wolframite indium tantalate (P2/c, No. 13) was studied in optB88-vdW, where its calculated minimum direct energy gap equals 3.76 eV. Within HSE06+D3, wurtzite-derived beryllium silicon nitride is found to have a heat of formation of -1.42 eV per atom. When PbBiO2Cl (Cmcm) is measured, the volume is 19.49 Å³/atom (diffraction). PbBiO2Cl (Cmcm) was studied in rVV10, where its cell volume per atom equals 20.2 Å³/atom. In experiments on CsYHgSe3 (Cmcm), the volume is 30.65 Å³/atom (153 K, diffraction). CsYHgSe3 (Cmcm) was studied in LAK, where its cell volume per atom equals 33.1 Å³/atom.